BaP4Te2 (Pnma): calculated and measured properties

Volume: calculated: r2SCAN+rVV10 27.27 Å³/atom | measured: 27.01 Å³/atom (diffraction)